Computed values

compound; symmetry; system; experimental value; method; remark; calculated bandgap energy [eV]
In2GaAsPSb; #8; +1.12% shear deformation between [100] and [010]; -; mBJ; -; 0.5
Ba3In2O6; I4/mmm; -; band gap 2.8 eV (tetragonal, powder); HSE06; -; 2.1
Sc2InGa3N6; #6; -; -; HSE06; -; 1.6
SrP; C2/m; -; -; HSE06; doubtful; 0.4
Sr3SSe2; P-3m1; at 0.5 GPa; -; r2SCAN; -; 2.7
Ti2RhPt; #123; -; -; HISS; -; 0.0
NaScS2O8; #164; -; -; LDA; -; 4.1
WC-type TaC; -; -; -; HSE06; -; 0.0
YInS2; #166; same cell size and shape as ScInS2; -; HSE06; -; 1.2
InGa5As6; #156; -; -; PBEsol+D3(BJ); doubtful: the gap is so narrow that the bands may be crossed or inverted; 0.1
ordered In0.25Al0.5Ga0.25As0.5Sb0.5; #6; -; -; QSGW; -; 1.1
ordered Ba0.8Sr0.2Te; #166; -; -; PBEsol; -; 1.4
ZnTlF3; #221; -; -; HSE06; -; 5.1
wurtzite-stannite CdCu2SiS4; -; -; optical gap 2.52 eV (at an unstated temperature, by diffuse reflectance spectroscopy); r2SCAN; -; 1.4
TlAlS2; #119; same cell size and shape as KAlS2; -; LDA; -; 1.4
ordered CuAl0.5Ga0.5Te2; #82; -; CuAl0.5Ga0.5Te2 (alloy, I-42d): band gap 1.45 eV (nanostructure); LDA; -; 0.5